Calculated properties

Ba2Mn2CoNiP4 (C222) by r²SCAN+rVV10 → enthalpy of formation -0.88 eV/atom
TiTa2NbMo4 (R-3m), (11-20) surface, film thickness 11.3 Å by HSE12 → calculated electronic band gap 0.00 eV
PtCuAl4 (C2/m), (100) surface, film thickness 20.2 Å by DFT (r2SCAN) → ⟨d_NN⟩ 2.488 Å, extent of the slab's atomic coordinates along the surface normal 18.05 Å, shortest interatomic contact 2.439 Å
TaO2 (P21/c) by hybrid DFT (HSE06) → atomic volume 11.7 Å³/atom; vs experiment: TaO2 (I41/a): volume 11.31 Å³/atom (diffraction)
CaPdP (Pmc21) by HISS → atomic volume 19.7 Å³/atom
hexagonal GdPdAl, (10-10) surface, film thickness 6.2 Å by DFT (PBEsol) → electron work function 2.89 eV
BaAl2S2Se2 (Cccm) by WC → directional harmonic mean hole mass ⟨1/m_h*⟩⁻¹ 0.634 m_0
GeSi15 (R3), P substituting for Si (site 5 of 7), 1 in 30 by DFT (PBEsol) → average DOS within approximately ±0.4 eV of the Fermi level 0.211 states/eV per atom
ordered In0.5Ga0.5S0.75Se0.25, Ge substitutional on Ga (Ge(Ga)) (next to 1 In and 3 S) in a sheet, 12.5% Ge-doped by DFT (r2SCAN) → thickness t measured between outermost atomic centres 5.002 Å, ⟨d_NN⟩ (dopant site, 4-fold coordination) 2.505 Å, relative change in area per atom 1.206 %
ordered Cd0.8Zn0.2Se0.4Te0.6 (Imm2) by HISS → calculated widest DOS gap near the Fermi level E_F 1.730 eV, calculated electronic gap between occupied and empty levels 1.730 eV
KCo2Se2 (I4/mmm) by PBEsol+DMFT → calculated electronic band gap 0.00 eV
ordered Mg0.25Cd0.5Zn0.25Te (P-42m) by hybrid DFT (HSE06) → atomic volume 33.2 Å³/atom
YPtNi (P-62m), (10-10) surface, film thickness 5.9 Å by PET-OMat-S (machine-learned potential) → γ_surf 1.47 J/m2
MgLaSb2 (P4/nmm), neutral Mg-on-Sb antisite (8-fold site), 32-atom cell, from the pure elements by DFT (r2SCAN) → formation enthalpy 1.31 eV
Bi2Te2Se (C2/m) by PET-OMAD-S+D3(BJ) (machine-learned potential) → bulk modulus 44 GPa; vs experiment: Bi2Te2Se (alloy, R-3m): bulk modulus 38.3 GPa (synchrotron powder diffraction)
CdSn2As2 (R-3m), (11-20) surface, film thickness 8.1 Å by optB88-vdW (remark: doubtful: it includes the strain energy of another functional's geometry) → γ_surf 0.62 J/m2
Ti2VSi2Ge (Cmmm) by DFT (PBEsol) → lowest ω_opt(Γ) (< 0 if imaginary) 58.96 cm^-1
NaCNS (Pnma), (010) surface, film thickness 10.0 Å by hybrid DFT (HSE06) → γ_surf 0.14 J/m2
NbW3MoC5 (P3m1), neutral vacant C site (Va(C)) (site 2 of 5), calculated in a cell of 40 atoms by DFT (r2SCAN) → average DOS within approximately ±0.4 eV of the Fermi level 0.267 states/eV per atom
Sn3SSe5 (P31m) by r²SCAN+D3(BJ) → electron band mass 0.34 m_0
zinc-blende BP (F-43m), Br substitutional on P (Br(P)), sublattice concentration 1/27 by DD-r²SCANH (remark: doubtful: the moment doesn't fit the electron count, so bands are partly filled on this k-mesh) → calculated widest DOS gap near the Fermi level E_F 0.865 eV, calculated electronic gap between occupied and empty levels 0.000 eV, net spin magnetisation per cell 0.750 μ_B, highest spin magnetic moment among all atomic sites 0.039 μ_B; vs experiment: undoped BP (F-43m): band gap 2.1 eV
Ca3RhGa3Ge2 (P-62m) by r²SCAN+rVV10 → average DOS within approximately ±0.2 eV of the Fermi level 0.560 states/eV per atom
ZrPd4Al3 (R-3m), Ta substituting for Zr, 1 in 4 by DFT (r2SCAN) → average DOS within approximately ±0.4 eV of the Fermi level 0.481 states/eV per atom
Ba3RaTe4 (Pm-3m) by DFT (PBEsol) → v_L (polycrystal) 3.132 km/s, transverse elastic wave velocity in the polycrystal 1.763 km/s, Debye temperature from elastic constants 166.9 K